Simulation summary

As measured, GaP0.75As0.25 (alloy, F-43m) has a band gap of 2.12 eV (300 K, indirect, single-crystal epitaxial film, optical measurement). According to SCAN, ordered GaP$_{0.75}$As$_{0.25}$ (space group No. 115) has a calculated largest gap near E$_F$ of 1.471 eV and a calculated E$_{gap}$ (HOMO-LUMO) of 1.471 eV. In the lab, undoped GaN (wurtzite, P63mc) shows a band gap of 3.4 eV (at Γ). At the r2SCAN+D3(BJ) level, $\mathrm{Cu_{i}}^{0}$ in wurtzite GaN (cell size N$_{atoms}$ = 36) shows a calculated largest gap near E$_F$ of 1.735 eV and a calculated E$_{gap}$ (HOMO-LUMO) of 0.000 eV. According to LDA, $\mathrm{Sb_{Mo}}$ (site 2 of 2) in ordered Mo$_{0.75}$W$_{0.25}$S$_2$ (space group No. 44) (1 out of 6) has a calculated largest gap near E$_F$ of 0.372 eV and a calculated E$_{gap}$ (HOMO-LUMO) of 0.000 eV. At the HSE06 level, $\mathrm{Al_{i}}^{0}$ in AuAlC$_2$N$_4$ (space group No. 12) (cell size N$_{atoms}$ = 24) shows a calculated largest gap near E$_F$ of 1.326 eV and a calculated E$_{gap}$ (HOMO-LUMO) of 0.000 eV. In experiments on MoS1.5Se0.5 (alloy, P63/mmc), the optical gap is 1.79 eV (1 layer, photoluminescence). According to vdW-DF2, $\mathrm{P_{S}}$ (site 1 of 3) in ordered MoS$_{1.5}$Se$_{0.5}$ (space group No. 156) (doped with 8.33% phosphorus) (remark: doubtful) has a calculated largest gap near E$_F$ of 0.472 eV. At the r2SCAN+D3(BJ) level, Sn3SiC4 (space group Amm2) shows a calculated largest gap near E$_F$ of 1.166 eV and a calculated E$_{gap}$ (HOMO-LUMO) of 1.166 eV. At the HSEsol level, AlB$_5$As$_6$ (space group No. 6) shows a calculated largest gap near E$_F$ of 1.171 eV and a calculated E$_{gap}$ (HOMO-LUMO) of 1.171 eV. At the PBEsol level, $\mathrm{Br_{S}}$ (next to 6 Ca) in BaCa$_2$S$_3$ (space group No. 164) (1 out of 12) shows a calculated largest gap near E$_F$ of 1.886 eV and a calculated E$_{gap}$ (HOMO-LUMO) of 0.000 eV. At the LDA level, $\mathrm{Te_{I}}$ in a sheet of NbS$_2$I$_2$ (doped with 25% tellurium) (remark: doubtful: the moment doesn't fit the electron count, so bands are partly filled on this k-mesh) shows a calculated largest gap near E$_F$ of 0.961 eV and a calculated E$_{gap}$ (HOMO-LUMO) of 0.000 eV. At the PBEsol+D3 level, $\mathrm{La_{Mg}}$ in MgCd$_2$ZnO$_4$ (space group No. 156) (1 out of 4) shows a calculated largest gap near E$_F$ of 0.263 eV and a calculated E$_{gap}$ (HOMO-LUMO) of 0.000 eV. According to rev-vdW-DF2, $\mathrm{Zr_{Sc}}$ in Sc$_2$GaN$_3$ (space group No. 164) (1 out of 8) has a calculated largest gap near E$_F$ of 0.706 eV and a calculated E$_{gap}$ (HOMO-LUMO) of 0.000 eV. In the lab, undoped In0.5Ga0.5P (alloy, F-43m) shows a band gap of 1.9 eV (298 K, direct, random alloy (disordered Ga/In)). At the PBE level, $\mathrm{Zn_{In}}$ (site 3 of 3) in ordered In$_{0.5}$Ga$_{0.5}$P (space group No. 156) (1 out of 9) shows a calculated largest gap near E$_F$ of 0.491 eV and a calculated E$_{gap}$ (HOMO-LUMO) of 0.000 eV. At the HSE06@PBE level, $\mathrm{In_{Ga}}^{0}$ in ordered In$_{0.5}$Ga$_{0.5}$Se (space group No. 160) (cell size N$_{atoms}$ = 28) shows a calculated largest gap near E$_F$ of 1.183 eV and a calculated E$_{gap}$ (HOMO-LUMO) of 1.183 eV. When undoped NaNO2 (Imm2) is measured, the optical gap is 3.22 eV (77 K, optical absorption onset). According to HSE06@PBE, $\mathrm{V_{O}}^{0}$ in ferroelectric NaNO$_2$ (cell size N$_{atoms}$ = 32) (remark: doubtful) has a calculated largest gap near E$_F$ of 2.462 eV. According to HSE06, $\mathrm{V_{S}}^{0}$ (site 2 of 7) in ordered SnS$_{1.75}$Se$_{0.25}$ (space group No. 156) (cell size N$_{atoms}$ = 36) has a calculated largest gap near E$_F$ of 1.274 eV and a calculated E$_{gap}$ (HOMO-LUMO) of 1.274 eV. According to PBE+SOC, Zn substituting for B in AlBAs2 (space group R3m) (1 in 7) has a calculated largest gap near E$_F$ of 0.606 eV and a calculated E$_{gap}$ (HOMO-LUMO) of 0.000 eV. According to optB88-vdW, CuAu-ordered Ga$_{0.5}$Al$_{0.5}$N has a calculated largest gap near E$_F$ of 2.851 eV and a calculated E$_{gap}$ (HOMO-LUMO) of 2.851 eV. According to HSE06, a freestanding sheet of BiSbTe$_3$ has a calculated largest gap near E$_F$ of 1.211 eV and a calculated E$_{gap}$ (HOMO-LUMO) of 1.211 eV. When undoped Mn0.5Cd0.5S (alloy) is measured, the optical gap is 2.24 eV (powder, direct-gap plot, (αhν)^2, diffuse reflectance Tauc plot). At the PBEsol level, $\mathrm{V_{Mn}}^{0}$ in CdMnS$_2$ (space group No. 160) (cell size N$_{atoms}$ = 28) shows a calculated largest gap near E$_F$ of 0.278 eV and a calculated E$_{gap}$ (HOMO-LUMO) of 0.000 eV. According to PBE0, $\mathrm{S_{Se}}^{0}$ (site 1 of 5) in Cd$_3$Hg$_3$SSe$_5$ (space group No. 156) (cell size N$_{atoms}$ = 36) has a calculated largest gap near E$_F$ of 1.206 eV and a calculated E$_{gap}$ (HOMO-LUMO) of 1.206 eV. At the WC level, ordered W$_{0.5}$Mo$_{0.5}$Te$_2$ (space group No. 187) shows a calculated largest gap near E$_F$ of 0.732 eV and a calculated E$_{gap}$ (HOMO-LUMO) of 0.732 eV. When undoped K2CdSe2O6 (R-3m) is measured, the band gap is 4.77 eV (powder, UV-vis diffuse reflectance). At the PBEsol+D3 level, $\mathrm{Sr_{K}}$ in K$_2$CdSe$_2$O$_6$ (space group No. 166) (doped with 25% strontium) shows a calculated largest gap near E$_F$ of 3.138 eV and a calculated E$_{gap}$ (HOMO-LUMO) of 0.000 eV. At the PBEsol level, $\mathrm{Sn_{P}}$ (site 5 of 6) in In$_4$Ga$_3$P$_6$As (space group No. 8) (1 out of 12) shows a calculated largest gap near E$_F$ of 0.390 eV and a calculated E$_{gap}$ (HOMO-LUMO) of 0.000 eV. At the HSE06@PBE level, $\mathrm{V_{O}}^{0}$ (site 5 of 5) in ordered Mg$_{0.375}$Zn$_{0.625}$O (space group No. 38) (cell size N$_{atoms}$ = 32) shows a calculated largest gap near E$_F$ of 2.995 eV and a calculated E$_{gap}$ (HOMO-LUMO) of 2.995 eV. At the LDA level, ordered Cd$_{0.5}$Mg$_{0.5}$O (space group No. 156) shows a calculated largest gap near E$_F$ of 0.706 eV and a calculated E$_{gap}$ (HOMO-LUMO) of 0.706 eV. According to HSEsol, $\mathrm{Si_{C}}$ in CsY$_2$CAs (space group No. 99) (1 out of 6) has a calculated largest gap near E$_F$ of 1.110 eV and a calculated E$_{gap}$ (HOMO-LUMO) of 1.110 eV. In experiments on undoped Si3N4 (amorphous), the band gap is 5.0 eV (approximate value). At the HSE06 level, $\mathrm{V_{N}}^{0}$ in willemite-II Si$_3$N$_4$ (cell size N$_{atoms}$ = 28) shows a calculated largest gap near E$_F$ of 2.417 eV, a calculated E$_{gap}$ (HOMO-LUMO) of 0.000 eV, a M$_{tot}$ per cell of 1 Bohr magnetons and a highest spin magnetic moment among all atomic sites of 0.097 Bohr magnetons. According to PBE, $\mathrm{Mg_{Sc}}$ in ordered Sc$_{0.5}$Al$_{0.5}$N (space group No. 156) (1 out of 9) has a calculated largest gap near E$_F$ of 3.022 eV and a calculated E$_{gap}$ (HOMO-LUMO) of 0.000 eV. At the PBE level, $\mathrm{O_{F}}$ in RhF$_3$ (space group No. 167) (doped with 4.17% oxygen) shows a calculated largest gap near E$_F$ of 0.445 eV and a calculated E$_{gap}$ (HOMO-LUMO) of 0.445 eV. According to mBJ, $\mathrm{Zr_{Hf}}^{0}$ (8-fold site) in ordered Hf$_{0.75}$Zr$_{0.25}$O$_2$ (space group No. 121) (cell size N$_{atoms}$ = 24) has a calculated largest gap near E$_F$ of 5.510 eV and a calculated E$_{gap}$ (HOMO-LUMO) of 5.510 eV. At the HSE06@PBE level, a neutral S vacancy in Li3PS2Se2 (space group P-421m) (32-atom cell) shows a calculated largest gap near E$_F$ of 2.832 eV and a calculated E$_{gap}$ (HOMO-LUMO) of 2.832 eV. As measured, unstrained CdO (Fm-3m) has an optical gap of 2.1 eV (mostly optical data, may exceed electronic gap). According to r2SCAN0, wurtzite CdO (space group P63mc) (under -1% of biaxial strain in the (0001) plane) has a calculated largest gap near E$_F$ of 2.011 eV and a calculated E$_{gap}$ (HOMO-LUMO) of 2.011 eV.